Calculated properties

Within DFT-PBE, BaBiMnP in I4/mmm, No. 139 (remark: not the ground state) is found to have a formation energy from the elements of -0.54 eV per atom.
Within MACE-MPA-0 (machine-learned potential), the potassium silver tantalum oxide KAgTa2O6 in R32, No. 155 (remark: doubtful) is found to have a formation energy from the elements of -2.48 eV per atom.
A two-dimensional crystal of InBr3 (indium(III) bromide) was studied in BLYP, where its electron affinity χ equals 4.49 eV.
Within DFT-PBEsol, the lead hafnium tantalum oxide Pb2HfTaO6 in P4/mmm, No. 123 is found to have an average volume per atom of 13.6 A^3/atom.
Within DFT-PBEsol, AuCu3Sn4 intermetallic in P2/m, No. 10 ((001) biaxial strain, ε = +1%) is found to have an a-axis lattice constant of 5.170 Å, a lattice parameter b of 4.230 Å, a lattice parameter c of 7.138 Å, a mass per unit volume of 9.176 g/cm^3, a nearest-neighbor distance averaged over all atoms of 2.627 Å and a shortest Au–X distance (X in the first shell) of 2.585 Å.
BaCdFP in P4/nmm, No. 129 was studied in PET-MAD-S 1.6 (machine-learned potential), where its average volume per atom equals 22.5 A^3/atom.
Within DFT (LDA), AlGaPSb in P3m1, No. 156 (remark: doubtful: the gap is so narrow that the bands may be inverted) is found to have a hole effective mass mh* harmonically averaged over directions of 0.164 m_0.
Cu (copper) in Fm-3m, No. 225 was studied in PBE+D3(BJ), where its average volume per atom equals 11.3 A^3/atom. As measured, it has a volume of 11.83 Å³/atom (diffraction).
Within DFT-PBE, L12 Fe3Pt in Pm-3m, No. 221 is found to have a D(E) averaged from about 0.2 eV below to about 0.2 eV above EF of 1.107 states/eV per atom, a Fermi-surface average of vF of 2.898 10⁵ m/s, a spin polarization P close to the Fermi level of -63.44 % and a largest local magnetic moment (spin contribution) of 2.729 μB. Experiment gives it an ordered moment of 2.7 μB (ordered fcc, for Fe).
Within BLYP, the niobium vanadium carbide Nb4VC5 in R-3m, No. 166 (under biaxial strain of +2% in the (11-20) plane, other dimensions fixed) is found to have a D(E) averaged from about 0.2 eV below to about 0.2 eV above EF of 0.458 states/eV per atom.
La5N4P in C2/m, No. 12 was studied in PBE+D3, where its D(E) averaged from about 0.2 eV below to about 0.2 eV above EF equals 0.105 states/eV per atom.
Within DFT (r2SCAN), the scandium gallium yttrium nitride ScGa2Y3N6 in C2/m, No. 12 is found to have an average volume per atom of 12.4 A^3/atom.
rutile HfO2 in P42/mnm was studied in DFT (r2SCAN) (remark: without LO-TO splitting), where its highest Γ-point phonon frequency equals 801 cm-1. As measured, HfO2 (P21/c) has a highest zone-centre phonon of 773 cm⁻¹ (Raman scattering).
Within SevenNet-0 (machine-learned potential), LiTe2O6 in Fd-3m is found to have a lowest zone-centre optic mode frequency (negative when imaginary) of -232.7 cm-1.
Within DFT (r2SCAN), Hg3SSeTe in P3m1 (remark: without LO-TO splitting) is found to have a highest Γ-point phonon frequency of 260 cm-1.
PtAgCuAl intermetallic in Pmmm, No. 47 (at a pressure of 9 GPa) was studied in PET-MAD-S 1.6 (machine-learned potential), where its average volume per atom equals 13.7 A^3/atom.